First-principles data

In$_2$GaAlO$_6$ (R3); SevenNet-0 (machine-learned potential) (remark: without LO-TO splitting); highest-frequency Γ mode without LO–TO splitting 625 cm-1
2H-CuInO2 (P63/mmc), -1% biaxial strain in the (0001) plane; PBEsol (remark: without LO-TO splitting); highest-frequency Γ mode without LO–TO splitting 716 cm-1 [expt.: unstrained CuInO2 (3-layer polytype, R-3m): highest zone-centre phonon = 678 cm⁻¹ (powder, Raman)]
TiW (Pm-3m), -1% biaxial strain in the (001) plane; PBE (remark: without LO-TO splitting); highest-frequency Γ mode without LO–TO splitting 247 cm-1
In$_2$GaP$_3$ (Imm2), uniaxially strained by -2.4% along [001]; PET-OMat-S (machine-learned potential) (remark: without LO-TO splitting); highest-frequency Γ mode without LO–TO splitting 351 cm-1
Ge$_2$SnTiO$_6$ (R3m); MACE-MPA-0 (machine-learned potential) (remark: without LO-TO splitting); highest-frequency Γ mode without LO–TO splitting 677 cm-1
ScAlGaN3 (C2/c); PBE (remark: without LO-TO splitting); highest-frequency Γ mode without LO–TO splitting 680 cm-1
HfWO$_5$ (Pmma); PBEsol (remark: without LO-TO splitting); highest-frequency Γ mode without LO–TO splitting 965 cm-1
gadolinium orthogallate (R3c); SevenNet-0 (machine-learned potential) (remark: without LO-TO splitting); highest-frequency Γ mode without LO–TO splitting 646 cm-1
L1₀-ordered AuAg, uniaxially strained by +3% along [100]; PBE (remark: without LO-TO splitting); highest-frequency Γ mode without LO–TO splitting 148 cm-1
Mg$_2$CdZnSe$_4$ (P4mm); PBEsol (remark: without LO-TO splitting); highest-frequency Γ mode without LO–TO splitting 245 cm-1
L12-ordered NiPd$_3$; PBEsol (remark: without LO-TO splitting); highest-frequency Γ mode without LO–TO splitting 253 cm-1
ScInO3 (R3c); PBEsol (remark: without LO-TO splitting); highest-frequency Γ mode without LO–TO splitting 624 cm-1
Y$_2$GaIn$_2$As (Amm2); PET-MAD-S 1.6 (machine-learned potential) (remark: without LO-TO splitting); highest-frequency Γ mode without LO–TO splitting 174 cm-1
B2NP (P-6m2); MACE-MPA-0+D3(BJ) (machine-learned potential) (remark: without LO-TO splitting); highest-frequency Γ mode without LO–TO splitting 1307 cm-1
B2 DyAl; PET-OMat-S (machine-learned potential) (remark: without LO-TO splitting); highest-frequency Γ mode without LO–TO splitting 215 cm-1
WC-type niobium nitride; PBEsol (remark: without LO-TO splitting); highest-frequency Γ mode without LO–TO splitting 548 cm-1
R8 silicon (R-3); RPBE (remark: without LO-TO splitting); highest-frequency Γ mode without LO–TO splitting 464 cm-1 [expt.: Si (diamond, Fd-3m): highest zone-centre phonon = 521 cm⁻¹ (Raman scattering)]
ZnTe (P6422); Stillinger-Weber (force field) (remark: doubtful: it relaxed to a cell whose proportions differ from the given one's by over 8%; without LO-TO splitting); highest-frequency Γ mode without LO–TO splitting 237 cm-1 [expt.: ZnTe (F-43m): highest zone-centre phonon = 176.8 cm⁻¹ (inelastic neutron scattering at room temperature)]
HfWN$_2$ (P-3m1); SevenNet-l3i5 (machine-learned potential) (remark: without LO-TO splitting); highest-frequency Γ mode without LO–TO splitting 478 cm-1
Cs$_2$InYBr$_6$ (Fm-3m); PBE (remark: without LO-TO splitting); highest-frequency Γ mode without LO–TO splitting 184 cm-1
WSSe, sheet, +2% in-plane biaxial strain; SevenNet-0 (machine-learned potential) (remark: without LO-TO splitting); highest-frequency Γ mode without LO–TO splitting 382 cm-1
ordered Ge$_{0.5}$Si$_{0.5}$O$_2$ (Cmmm); PBEsol (remark: without LO-TO splitting); highest-frequency Γ mode without LO–TO splitting 879 cm-1
Ca$_2$PbSn$_5$ (Pmmm); PET-MAD-S 1.6 (machine-learned potential) (remark: without LO-TO splitting); highest-frequency Γ mode without LO–TO splitting 176 cm-1
Mo$_2$SSe$_2$Te (P3m1), biaxial ε$_∥$ = +1%, (0001) plane; LDA (remark: without LO-TO splitting); highest-frequency Γ mode without LO–TO splitting 420 cm-1
Pb$_3$Si$_5$C$_4$Ge$_4$ (Pm); PET-OMat-S (machine-learned potential) (remark: without LO-TO splitting); highest-frequency Γ mode without LO–TO splitting 907 cm-1
PtNiSi (F-43m); PBE (remark: without LO-TO splitting); highest-frequency Γ mode without LO–TO splitting 354 cm-1
chromium disilicide (Fm-3m); PBE (remark: without LO-TO splitting); highest-frequency Γ mode without LO–TO splitting 315 cm-1 [expt.: CrSi2 (P6222): highest zone-centre phonon = 456 cm⁻¹ (the highest Raman-active mode, at 295 K, by Raman spectroscopy, on a single crystal)]
Ge$_5$C$_3$ (P-43m), uniaxially strained by +1% along [001]; GFN1-xTB (tight binding) (remark: without LO-TO splitting); highest-frequency Γ mode without LO–TO splitting 508 cm-1
CaMg$_2$Sb$_2$ (P-3m1), biaxial ε$_∥$ = -1.5%, (0001) plane; PBEsol (remark: without LO-TO splitting); highest-frequency Γ mode without LO–TO splitting 251 cm-1
barium fluoride (Fm-3m), same cell size and shape as SrF$_2$; PBEsol (remark: without LO-TO splitting); highest-frequency Γ mode without LO–TO splitting 340 cm-1 [expt.: unstrained BaF2 (fluorite, Fm-3m): highest zone-centre phonon = 240.9 cm⁻¹ (single crystal, 300 K, Raman spectroscopy)]
HgCl (I4/mmm); PBEsol+D3(BJ) (remark: doubtful: it relaxed to a cell whose proportions differ from the given one's by over 8%; without LO-TO splitting); highest-frequency Γ mode without LO–TO splitting 268 cm-1 [expt.: highest zone-centre phonon = 275 cm⁻¹ (Raman scattering)]
Zn$_3$PbSn$_2$P$_6$ (P-4m2); PBE (remark: without LO-TO splitting); highest-frequency Γ mode without LO–TO splitting 339 cm-1